Computed values

trigonal GeSb4Te7
functional: SCAN0
computed band gap: 1.08 eV
measured: GeSb4Te7 (amorphous): optical gap 0.5 eV (film, optical transmission)

BiAlBr6 [R-3]
functional: DD-r2SCANH
computed band gap: 3.72 eV

InPd3 [Pm-3m, cubic], +3.6% (110) biaxial strain
functional: DFT-PBEsol
computed band gap: 0.00 eV

Pb2SiO4 [Pnma, orthorhombic], at 2.5 GPa
functional: DFT-PBEsol
computed band gap: 2.96 eV

CuTa6C3S6 [C2/m, monoclinic]
functional: DFT-HSE06
computed band gap: 0.00 eV

SrB2PbS6 [R-3, rhombohedral]
functional: DFT-HSE06
computed band gap: 1.11 eV

Sc6TeO12 [R-3], at 12 GPa
functional: PBE0
computed band gap: 6.57 eV

BiScCd2O6 [R3, rhombohedral]
functional: GW (G₀W₀@r2SCAN)
computed band gap: 2.69 eV

TaSrSb2 [R-3m, rhombohedral]
functional: DFT-r2SCAN
computed band gap: 0.00 eV

ULi2S3 [C2/m, monoclinic]
functional: DFT-r2SCAN
computed band gap: 0.00 eV

Mn2HgGeO6 [R3, rhombohedral]
functional: M06-SX
computed band gap: 2.91 eV

BiAuSr [P-6m2, hexagonal]
functional: DFT (LDA)
computed band gap: 0.00 eV

Al5Cu2NiCo2 [Cm, monoclinic], in the unit cell of Ru2NiCu2Al5
functional: vdW-DF
computed band gap: 0.00 eV

In2AlN2P [P3m1, trigonal], under +2.25% shear between [11-20] and [1-100]
functional: BLYP
computed band gap: 0.00 eV

GaCo2Ir2Fe2Si [P-4m2, tetragonal]
functional: DFT-HSE06
computed band gap: 0.00 eV

MoO3 [Cmcm]
functional: DFT-HSE06
computed band gap: 1.07 eV
measured: MoO3 (α, orthorhombic): band gap 3.0 eV (bulk, approximate value)

Al2Hg2Y [I4/mmm, tetragonal], in the unit cell of YAu2Al2
functional: GAM
remark: doubtful: it relaxed to a cell whose proportions differ from the given one's by over 8%
computed band gap: 0.00 eV

SnPb4CGe4 [I-4m2]
functional: DFT-HSE06
computed band gap: 0.00 eV

Bi4SnS7 [Cm, monoclinic], in the unit cell of GeBi4S7
functional: DFT (LDA)
computed band gap: 0.25 eV

Rh7Zn [Fm-3m]
functional: WC
computed band gap: 0.00 eV

CBrN [R3m, rhombohedral], in the unit cell of CIN
functional: HSE06+D3
computed band gap: 6.66 eV

NbOI2 [C2/m, monoclinic], in the unit cell of NbOBr2
functional: r2SCAN+D3(BJ)
computed band gap: 0.82 eV
measured: NbOI2 (C2): optical gap 1.74 eV (nanostructure, 100 nm, optical absorption)

Ge4Si7C [P3m1, trigonal]
functional: DFT-HSE06
computed band gap: 0.00 eV

Sn [Cmcm, orthorhombic], -3% (001) biaxial strain
functional: DFT (LDA)
computed band gap: 0.00 eV
measured: unstrained Sn (α (gray tin)): band gap 0.0 eV